Within PBEsol, Zr5Pb3P (P63/mcm, no. 193) is found to have a D(E) averaged from about 0.4 eV below to about 0.4 eV above E_F of 0.537 states/eV per atom. Within r²SCAN+SOC, neutral Vac_Pd (site 2 of 2) in Pt5Pd3 (P4/mmm, no. 123) (supercell of 32 atoms) is found to have a D(E) averaged from about 0.4 eV below to about 0.4 eV above E_F of 1.372 states/eV per atom. Hf5Zr3N8O4 (Imm2, no. 44) was studied in HSE06, where its calculated E_gap equals 2.89 eV. As measured, PdS (P42/m) has a volume of 17.07 Å³/atom (diffraction). PdS (P63/mmc) was studied in HSE06, where its volume equals 16.0 A^3/atom.